## YCoAs [P63/mmc]
GGA-PBE results
a-axis lattice constant: 4.012 angstrom
length of lattice vector c: 15.81 angstrom

## cesium vanadium lead bromide Cs$_{2}$VPbBr$_{6}$ [No. 225]
GGA-PBEsol results
a-axis lattice constant: 11.06 angstrom
theoretical density: 4.922 g cm⁻³
nearest-neighbor distance averaged over all atoms: 2.890 angstrom

## SnSi$_{3}$O$_{8}$ [No. 5]
GGA-PBE results
a-axis lattice constant: 7.332 angstrom
b-axis lattice constant: 7.303 angstrom
length of lattice vector c: 7.343 angstrom
theoretical density: 2.796 g cm⁻³
nearest-neighbor distance averaged over all atoms: 1.657 angstrom
conventional unit-cell parameter β: 90.44 °

## niobium iron silicide NbFeSi [No. 62]
GGA-PBE results
a-axis lattice constant: 6.228 angstrom
b-axis lattice constant: 3.735 angstrom
length of lattice vector c: 7.008 angstrom
observed: a = 6.236 Å (Guinier powder X-ray diffraction, on the paper's own axes)

## B2 CoFe [No. 221]
GGA-PBEsol results
a-axis lattice constant: 2.810 angstrom
theoretical density: 8.589 g cm⁻³
nearest-neighbor distance averaged over all atoms: 2.434 angstrom
observed: a = 2.855 Å (CsCl type (B2)), density = 8.2 g/cm³ (wairauite)

## Si3C2 [Cm], -0.8% uniaxial strain along [010]
GGA-PBE results
a-axis lattice constant: 18.14 angstrom
b-axis lattice constant: 2.896 angstrom
length of lattice vector c: 4.697 angstrom
theoretical density: 3.013 g cm⁻³
nearest-neighbor distance averaged over all atoms: 1.855 angstrom
shortest Si nearest-neighbour distance: 1.844 angstrom

## Ta$_{5}$CN$_{4}$ [No. 166]
GGA-PBEsol results
a-axis lattice constant: 3.112 angstrom
length of lattice vector c: 37.98 angstrom
theoretical density: 15.21 g cm⁻³
nearest-neighbor distance averaged over all atoms: 2.183 angstrom
shortest Ta nearest-neighbour distance: 2.169 angstrom
longest Ta–neighbour distance in the first coordination sphere: 2.254 angstrom

## 3R graphite (C)
r2SCAN+rVV10 results
a-axis lattice constant: 2.457 angstrom
length of lattice vector c: 10.03 angstrom
theoretical density: 2.283 g cm⁻³
nearest-neighbor distance averaged over all atoms: 1.419 angstrom
shortest C nearest-neighbour distance: 1.419 angstrom
longest C–neighbour distance in the first coordination sphere: 1.419 angstrom
observed: a = 2.46, c = 10.1 Å (graphite, rhombohedral (β), hexagonal axes); C (phase not stated): density = 3.51 g/cm³